First-principles data

| Formula | Space group | System | measured | Method | Remark | Result |
|---|---|---|---|---|---|---|
| rock-salt TiN | Fm-3m | +1% uniaxial strain along [001] | unstrained TiN (Fm-3m): volume 9.51 Å³/atom (diffraction) | GFN1-xTB (tight binding) | - | volume 9.2 Å³ per atom |
| ordered HgTe0.5S0.5 | P4/mmm, #123 | - | - | PBE | doubtful | density of states within about 0.2 eV of the Fermi level 0.636 states/eV per atom; mean Fermi velocity 5.173 10⁵ m/s |
| Mn5Co3Pt2 | P4/mmm | - | - | MACE-MPA-0 (machine-learned potential) | - | elastic constant C44 129.3 GPa |
| Mo3VS7Se | Cm, #8 | at 4 GPa | - | PBE+D3(BJ) | - | volume 16.3 Å³ per atom |
| LuYOsCu | F-43m, #216 | - | - | r2SCAN | - | volume 19.3 Å³ per atom |
| Cs2SnBr3I3 | Fmm2, #42 | +2.4% biaxial strain in the (100) plane | - | PBE | - | energy relative to the unstrained cell 1.448 meV/atom; mean in-plane stress, positive in tension 0.207 GPa |
| In3AlP2As2 | R3m | - | - | LDA | doubtful: it includes the strain energy of another functional's geometry | formation energy -0.24 eV per atom |
| CaSrCrBiSe6 | F-43m | - | - | WC | - | net magnetic moment 0.26 μB per atom |
| ScNi2 | Fd-3m, #227 | - | a = 6.906 Å (diffraction) | PBEsol | - | density 6.824 g/cm³; mean distance to the nearest neighbour 2.547 Å; lattice constant a 6.812 Å; mean distance from the Ni site to its 6 nearest neighbours 2.408 Å |
| AuScO2 | P63/mmc, #194 | +3% biaxial strain in the (0001) plane | - | revPBE | - | volume 15.1 Å³ per atom |
| Pb2ZrSnO6 | P4mm, #99 | - | - | HSE06@PBE | - | calculated smallest direct gap 3.710 eV |
| CuScCl4 | P2/m, #10 | - | - | PET-OMAD-S+D3(BJ) (machine-learned potential) | - | lowest optical phonon at the zone centre (negative if imaginary) -63.68 cm⁻¹ |